BiNi₂GaO₆ (R3), -2.4% (112̄0) biaxial strain | PBEsol | calculated E_gap: 0.00 eV
Sc2IrAgAl4 (Amm2), -1.5% biaxial strain in the (010) plane, other dimensions held | PBEsol | calculated E_gap: 0.00 eV
LuCo (Pm3̄m) | SCAN (remark: doubtful: it includes the strain energy of another functional's geometry) | ΔE_f: -0.31 eV atom⁻¹
Nb₃FeCu (Fmmm), -1.5% (001) biaxial strain | r²SCAN | maximum distance from Nb to its first-shell neighbors: 3.234 angstrom | out-of-plane strain normal to (001): 1.904 %
Pd₃Ni₃Ag₂AuSn₆ (R3), +1% (101̄0) biaxial strain | r²SCAN | mean atomic volume: 18.3 Å3/atom
BNH₅F (Cmc2₁) | LDA | mean atomic volume: 6.9 Å3/atom
Sc₆Zn₆SnGe₂ (C2/m) | PBEsol | ΔE_f: -0.49 eV atom⁻¹
Co₄Ni₄N (I4/mmm), ε_[001] = +3.6%, uniaxial | HSE06 | density of states N(E) averaged over approximately E_F ± 0.2 eV: 0.334 states/eV per atom | DOS spin polarization near E_F: -46.78 % | highest spin magnetic moment among all atomic sites: 2.142 Bohr magnetons
chalcopyrite CuAlSe2 (I-42d) | PBEsol | bulk modulus: 74 GPa; vs expt.: bulk modulus 84 GPa (chalcopyrite)
C9H5N (P-1), at 2 GPa | HSE06+D3(BJ) | calculated minimum direct band gap: 3.753 eV
Ga₄N₂AsSb (Pmm2) | PET-OMAD-S (machine-learned potential) | lowest zone-center optical phonon frequency (negative if imaginary): -50.93 cm-1
MnAuCoGe (F4̄3m) | r²SCAN (remark: doubtful: the cell is unstable against strain in DFT) | C11: 115.1 GPa | C12: 121.1 GPa | C44: 45.56 GPa
Ga2AlB2N5 (R3m) | PET-MAD-S 1.6 (machine-learned potential) | arithmetic mean of the Voigt and Reuss shear moduli: 114.6 GPa | E_VRH: 296.4 GPa | C11: 358.9 GPa | C12: 203.7 GPa | C13: 103.9 GPa | C33: 632.8 GPa
fcc Al, under an applied pressure of 5 GPa | EAM (force field) | enthalpy referenced to the body-centred cubic phase: -54.15 meV atom⁻¹
Al₅N₂P₂Sb (R3m) | mBEEF | calculated E_gap: 0.00 eV
Re₂VS₄Se₂ (P3m1) | PBEsol+DMFT | calculated E_gap: 0.00 eV
YCo2Mg3 (P6/mmm) | HSE06 | net spin moment: 0.57 μB per atom
C₈H₁₈N₂Te₄ (C2/m), +1.5% (100) biaxial strain | HSE12 | calculated E_gap: 1.53 eV
ScSnN (P-6m2), at 10 GPa | r²SCAN | mean atomic volume: 15.8 Å3/atom
ZrW₂CrC₄ (R3m) | PBEsol | density of states N(E) averaged over approximately E_F ± 0.2 eV: 0.465 states/eV per atom | DOS spin polarization near E_F: 36.44 % | highest spin magnetic moment among all atomic sites: 1.539 Bohr magnetons
AlAsSSe₃ (P1), in the unit cell of AlPSSe₃ | HSE06 | calculated minimum direct band gap: 2.082 eV
Cs2H2SSe (P-1), P-1 order with 0% unlike pairs | HSE06 (remark: doubtful: it includes the strain energy of another functional's geometry) | E − E(P1 ordering): -2.453 meV atom⁻¹
CoIn₂ (Fddd), ε_[001] = -0.75%, uniaxial | r²SCAN | length of lattice vector a: 5.171 angstrom | cell parameter along the b axis: 9.497 angstrom | c-axis lattice parameter: 17.56 angstrom | crystal density: 8.892 g/cc | ⟨d_NN⟩: 2.652 angstrom | minimum first-shell coordination distance d_min of Co: 2.644 angstrom; vs expt.: CoIn2 (Fddd): a = 5.282, b = 9.402, c = 17.846 Å (diffraction, on the paper's own axes); unstrained CoIn2 (CuMg2 type, Fddd): density 8.68 g/cm³
AlInPSb (Pm), in the unit cell of AlGaPSb | HSE06 | calculated minimum direct band gap: 0.856 eV